First-principles data

Task: estimate the MN15 result for C12H14Cl4N4O2Pt (P-1) (at 4.5 GPa).
Answer: calculated energy gap 4.61 eV

Task: estimate the r2SCAN+D3(BJ) result for monoclinic ordered Al0.5Ga0.5Te (Cm) (+1.5% biaxial strain in the (001) plane).
Answer: calculated energy gap 0.85 eV

Q: What does HISS give for Cu2Sb-type MnAlGe (P4/nmm) (-2.25% biaxial strain in the (001) plane)?
A: The calculated energy gap is 0.00 eV.
In the lab, unstrained MnAlGe (P4/nmm) shows a band gap of 0 eV (metallic, no gap).

Q: What does ωB97X give for monoclinic Au1 Ir1 S4 (P2/m) (+2.25% biaxial strain in the (001) plane)?
A: The calculated energy gap is 5.60 eV.

Task: estimate the HSE06@PBE result for rosiaite (PbSb2O6) (at 2.5 GPa).
Answer: calculated energy gap 3.18 eV
Experimentally, PbSb2O6 (P-31m) at ambient pressure has a band gap of 3.54 eV (powder, UV-vis diffuse reflectance).

Task: estimate the HSE06 hybrid DFT result for tetragonal Hf1 Na1 Nb1 O6 Sr1 (P4/nmm).
Answer: calculated energy gap 2.45 eV

Task: estimate the B1WC result for SnSSe (Cmc21).
Answer: calculated energy gap 1.66 eV
In experiments on SnSSe (alloy, P-3m1), the band gap is 1.59 eV (nanostructure, diffuse reflectance).

Task: estimate the HSE06 hybrid DFT result for orthorhombic Al5 Pt3 (Cmmm).
Answer: calculated energy gap 0.00 eV